First-principles data

With r²SCAN, we obtain for Sc2MnZn16 in R3m a principal component of the electric field gradient at the manganese site of -0.87 ×10²¹ V/m², a Mn quadrupolar asymmetry parameter η$_Q$ of 0.00, a Mn quadrupolar coupling constant C$_Q$ (absolute value) of 6.93 MHz and a position of the highest-frequency peak in the manganese NQR spectrum of 2.08 MHz.
Calculations on Sc$_2$Mg$_3$Zr in P4/mmm with r²SCAN yield a formation energy per atom of 0.00 eV/atom.
Calculations on Sc3Zr in Pmmn with r²SCAN yield a shear elastic modulus of 35.2 GPa, a Young's modulus E of 89.3 GPa, a transverse contraction ratio of 0.27, a density of 3.87 g/cc, a bulk modulus (K) of 64.6 GPa and a universal elastic anisotropy index of 0.01.
With r2SCAN+U, we obtain for BaHoFe$_4$O$_7$ in P1 a d$_{NN}$(Fe–O) of 1.89 Å, a d$_{NN}$(Ho–O) of 2.23 Å and a d$_{NN}$(Ba–O) of 2.70 Å.
Calculations on NbVMn$_2$ in P4/mmm with r²SCAN yield a d ln μ/d ln V of the magnetic moment μ of 2.29 and a bulk modulus (K) of 84.4 GPa.
With r²SCAN, we obtain for Pd$_2$GaBi in Pmmn a real relative permittivity (n² − k²) at 633 nm of -9.3 and an Im(ε) at 633 nm of 18.
With r²SCAN, we obtain for DyFe₂B₂ in No. 139 a formation energy per atom of -0.36 eV/atom.
Calculations on TlNiCo$_3$O$_8$ in C2/m with r2SCAN+U yield an effective mass of holes in the a direction of 1.5 m_0 and an effective mass of holes in the b direction of 3.1 m_0.
Calculations on LiMoSb2O8 in Cmmm with HSE yield a largest magnitude of the magnetisation integrated over one Mo-centred atomic sphere of 0.49 Bohr magnetons.
With HSE, we obtain for LiTl$_3$O$_2$ in C2/m a calculated E$_g$ (direct) of 1.39 eV, a calculated band-gap energy (incl. SOC) of 1.12 eV and a calculated minimum direct band gap with spin-orbit coupling of 1.35 eV.
Calculations on Tl$_2$CmP$_2$S$_7$ in C2/m with r2SCAN+rVV10 yield an electron mass parallel to the b-axis of 0.68 m_0, a m$_e$* (8° from c*) of 1.4 m_0 and an effective mass m$_n$* for electrons 8° away from the a axis of 3.3 m_0.
With r²SCAN, we obtain for the 193Ir Mössbauer spectrum of ordered IrGa$_{0.5}$Al$_{0.5}$ in Fm$\bar{3}$m an isomer shift at Ir nuclei with respect to a metallic Ir absorber of -0.94 mm/s and an Ir quadrupole splitting of 0.00 mm/s.
Calculations on K3Yb(PO4)2 in C2/m with r²SCAN yield a magnetic moment of 0.07 μB per atom. In the lab, K3Yb(PO4)2 (P21/m) shows a saturation moment per atom of 0.1304 μB (powder, in a saturating field, 1.8 K, saturation of M(H) at 5-7 T).
With r²SCAN, we obtain for La$_4$RuPd in C2/c an orbital-resolved DOS at E$_F$ for La 5d (eV⁻¹ per La atom) of 0.92, an orbital-resolved DOS at E$_F$ for La 4f (eV⁻¹ per La atom) of 0.094, an orbital-resolved DOS at E$_F$ for Ru 4d (eV⁻¹ per Ru atom) of 0.42 and an orbital-resolved DOS at E$_F$ for Pd 4d (eV⁻¹ per Pd atom) of 0.15.
Calculations on α-AgVO3 in C2/c with r2SCAN shifted to the HSE06 gap yield a direct absorption onset at α = 1 μm⁻¹ of 3.36 eV, a calculated absorption edge offset above E$_g$ of 0.24 eV, a direct absorption onset at α = 10 μm⁻¹ of 3.42 eV, a direct absorption coefficient at 589 nm of 0.00 per μm and a η$_{max}$ of an ideal 0.5 μm thick solar cell (direct transitions only) of 1.8 %.
With r2SCAN+rVV10, we obtain for C$_3$H$_9$ClN$_2$O$_2$ in P2$_1$ an electron mass parallel to the b-axis of 1.8 m_0 and an effective electron mass at 2° to the c direction of 8.0 m_0.
Calculations on Ag$_2$FeAlO$_4$ in P$\bar{3}$m1 with r2SCAN+U yield a calculated energy gap of 1.60 eV.
Calculations on Hf$_2$CuZn$_{16}$ in R3m with r²SCAN yield an average interband ε₂ between 800 and 2500 nm of 42.
With r²SCAN, we obtain for AcRuOsSi$_2$ in I$\bar{4}$m2 an imaginary part of the dielectric constant due to interband transitions at 0.5 eV of 14, an imaginary part of the dielectric constant due to interband transitions at 0.75 eV of 20, an imaginary part of the dielectric constant due to interband transitions at 1 eV of 25, an imaginary part of the dielectric constant due to interband transitions at 1.25 eV of 18, an imaginary part of the dielectric constant due to interband transitions at 1.5 eV of 11 and an imaginary part of the dielectric constant due to interband transitions at 2 eV of 13.
With HSE, we obtain for PbTeO$_4$ (lead(II) tellurate) in C2/c a calculated E$_g$ (direct) of 3.24 eV, a calculated band-gap energy (incl. SOC) of 3.09 eV and a calculated minimum direct band gap with spin-orbit coupling of 3.16 eV.
Calculations on the 57Fe Mössbauer spectrum of YFeRuP$_2$ in I$\bar{4}$m2 with r²SCAN yield an isomer shift at Fe nuclei relative to bcc Fe of 0.38 mm/s, a Fe quadrupole splitting of -0.31 mm/s, a principal component of the electric field gradient at the iron site of -1.87 ×10²¹ V/m² and a Fe quadrupolar asymmetry parameter η$_Q$ of 0.00.
Calculations on HgMo$_6$S$_8$ Chevrel phase with r²SCAN yield a mean Bader basin volume V$_{Bader}$ of Hg of 23.4 Å3, a mean Bader basin volume V$_{Bader}$ of Mo of 13.2 Å3 and a mean Bader basin volume V$_{Bader}$ of S of 22.2 Å3.
Calculations on CaLa$_2$Zn$_4$Si$_4$ in Immm with r²SCAN yield a g(E$_F$) of 0.42 per eV per atom.
Calculations on SrFePdP in P4/nmm with r²SCAN yield a d$_{NN}$(Fe–P) of 2.30 Å, a distance between nearest palladium atoms of 2.71 Å and a d$_{NN}$(Sr–Pd) of 3.11 Å.
Calculations on CaTi$_2$O(PO$_4$)$_2$ in Pnma with r2SCAN+U yield an energy separation between the spin-up and spin-down valence band maxima of 3.19 eV and a CBM offset between the two spin channels of 0.61 eV.
With r²SCAN, we obtain for Mg$_5$Pd$_6$Al in Immm a mean Bader basin volume V$_{Bader}$ of Mg of 5.5 Å3, a mean Bader basin volume V$_{Bader}$ of Pd of 25.0 Å3 and a mean Bader basin volume V$_{Bader}$ of Al of 7.8 Å3.
Calculations on Cs₂PdI₂Cl₂ in No. 65 with r2SCAN+SOC yield a valence-band spin splitting of 0.00 meV, a k-linear spin-splitting coefficient of the valence band of 0.00 eV Å, a conduction band spin-splitting energy of 0.00 meV and a linear spin-splitting coefficient of the conduction band of 0.00 eV Å.
Calculations on Ba$_2$MnPuSe$_5$ in Cmc2$_1$ with r2SCAN+rVV10 yield an orbital-resolved DOS at E$_F$ for Ba 5d (eV⁻¹ per Ba atom) of 0.017, an orbital-resolved DOS at E$_F$ for Mn 3d (eV⁻¹ per Mn atom) of 0.067, an orbital-resolved DOS at E$_F$ for Pu 6d (eV⁻¹ per Pu atom) of 0.013, an orbital-resolved DOS at E$_F$ for Pu 5f (eV⁻¹ per Pu atom) of 1.10 and an orbital-resolved DOS at E$_F$ for Se 4p (eV⁻¹ per Se atom) of 0.084.
Calculations on alpha-CoSn$_3$ with r²SCAN yield a density of 8.16 g/cc.
Calculations on La$_2$PtGe$_3$ in Fmmm with r²SCAN yield a 5d orbital population per La atom (occupied states) of 2.1, a DOS-weighted average of E − E$_F$ over occupied La 5d states of -2.48 eV, a 4f orbital population per La atom (occupied states) of 0.2, a DOS-weighted average of E − E$_F$ over occupied La 4f states of -2.01 eV, a 5d orbital population per Pt atom (occupied states) of 9.0 and a DOS-weighted average of E − E$_F$ over occupied Pt 5d states of -3.72 eV.
Calculations on PdAu$_6$Al$_2$ in C2/m with r²SCAN yield an incompressibility of 132 GPa.
With r²SCAN, we obtain for Ag$_3$Au$_4$ in I4/mmm a g(E$_F$) of 0.25 per eV per atom.